First-principles data

NiCuAl3 (P3m1) (+1.2% shear strain between [1-100] and [0001]) was studied in PBEsol, where its mean distance to the nearest neighbour equals 2.427 Å, its shortest distance from Cu to its first shell of neighbours equals 2.444 Å and its longest distance from Cu to its first shell of neighbours equals 2.761 Å.
Within rev-vdW-DF2, Ge2SSe (Pmn21) is found to have a lattice constant a of 3.786 Å, a lattice constant b of 10.77 Å, a lattice constant c of 4.353 Å, a density of 4.797 g/cm³ and a mean distance to the nearest neighbour of 2.515 Å.
PI3 (R-3) (pressurized to 4 GPa) was studied in r²SCAN+D3(BJ), where its hole mass (harmonic mean over directions) equals 0.703 m_e.
Ba3HfSn2O9 (barium hafnium tin oxide) (P4/mmm) was studied in SevenNet-l3i5 (machine-learned potential), where its volume equals 14.7 Å³/atom.
AlZn (P4/mmm) was studied in LDA, where its volume equals 15.3 Å³/atom.
Experimentally, unstrained WO3 (phase not stated) has a band gap of 2.7 eV (indirect, approximate). WO3 (tungsten oxide) (Pm-3m) (under biaxial strain of +1.5% in the (001) plane) was studied in PBE, where its calculated band gap equals 0.51 eV.
CoPtAl2 intermetallic (P4/mmm) (in the CoNiAl2 lattice) was studied in PBE, where its density of states within about 0.2 eV of the Fermi level equals 0.366 states/eV per atom, its mean Fermi velocity equals 5.973 10⁵ m/s, its spin polarisation near the Fermi level equals 10.94 % and its largest spin moment on one atom equals 0.703 μB.
Within HSEsol, B2NP (R3m) is found to have a calculated band gap of 0.91 eV.
Within GFN1-xTB (tight binding), ordered Sn0.2Si0.8C (R3m) (uniaxial [0001] strain of +1.6%, laterally clamped) is found to have a hole mass (harmonic mean over directions) of 1.132 m_e, an energy relative to the unstrained cell of 3.835 meV/atom and a uniaxial stress, positive in tension of 6.516 GPa.
NdFe5P3 (neodymium iron phosphide) (Cmcm) was studied in PBE, where its volume equals 13.4 Å³/atom.
Within PBEsol, a two-dimensional (2D) nanosheet of GeSc2S2Te2 (+1% in-plane biaxial strain) (remark: doubtful) is found to have a work function of 5.37 eV.
MoTe4Br (P-1) (pressurized to 1 GPa) was studied in PBE+D3(BJ), where its volume equals 28.0 Å³/atom.
Within r2SCAN, MnCo3Ni intermetallic (R3m) (pressurized to 6 GPa) is found to have a density of states within about 0.2 eV of the Fermi level of 0.933 states/eV per atom, a spin polarisation near the Fermi level of -39.66 % and a largest spin moment on one atom of 2.588 μB.
Within MACE-MPA-0+D3(BJ) (machine-learned potential), In3GaP3As (R3m) (+2% biaxial strain in the (0001) plane) is found to have a volume of 25.9 Å³/atom.
Ca5OTe4 (I4/mmm) was studied in PBE+D3, where its mean electron mass equals 0.32 m_e.
Within r2SCAN, YSc2N3 (yttrium scandium nitride) (P21/m) is found to have a lattice constant a of 5.694 Å, a lattice constant b of 3.278 Å, a lattice constant c of 8.027 Å, a density of 4.896 g/cm³, a mean distance to the nearest neighbour of 2.260 Å and a β of the conventional cell of 90.00 °.
Within PBEsol, MgMnSe2 (magnesium manganese selenide) (I41/amd) is found to have a calculated smallest direct gap of 1.100 eV.
Within PBEsol, Ca2FeMoBi4 intermetallic (P-4m2) is found to have a density of states within about 0.2 eV of the Fermi level of 0.690 states/eV per atom, a spin polarisation near the Fermi level of -18.55 % and a largest spin moment on one atom of 2.456 μB.
Measurements on unstrained KTaO3 (Pm-3m) find a volume of 12.69 Å³/atom (298 K, diffraction). Within PET-OMat-S (machine-learned potential), perovskite KTaO3 (under biaxial strain of -2% in the (001) plane) is found to have a volume of 12.6 Å³/atom.
When AlRu (Pm-3m) is measured, the bulk modulus is 208 GPa. B2 AlRu (Pm-3m) was studied in MACE-MPA-0 (machine-learned potential), where its bulk modulus equals 190 GPa.
CoNi3Sn8 intermetallic (P4/mmm) was studied in PBE (remark: doubtful: it includes the strain energy of another functional's geometry), where its energy of formation equals -0.12 eV/atom.
ScInAlN3 (P3m1) was studied in PBE0, where its calculated smallest direct gap equals 4.247 eV.
rutile SnO2 (+3% (001) biaxial strain, out-of-plane dimension fixed) was studied in LDA, where its mean in-plane stress, positive in tension equals 10.60 GPa.
ordered Hf0.5Zr0.5O2 (P21/c) was studied in optB86b-vdW (remark: doubtful: it includes the strain energy of another functional's geometry), where its energy relative to the Pmmn structure equals 25.46 meV/atom.